According to r2SCANh, Hg4TeS3 (Pmn21) has a volume of 27.9 Å³/atom. At the r2SCAN level, Al6C3N2 (R-3m) shows a volume of 10.8 Å³/atom. Measurements on Al6C3N2 (R-3m) find a volume of 11.08 Å³/atom (diffraction).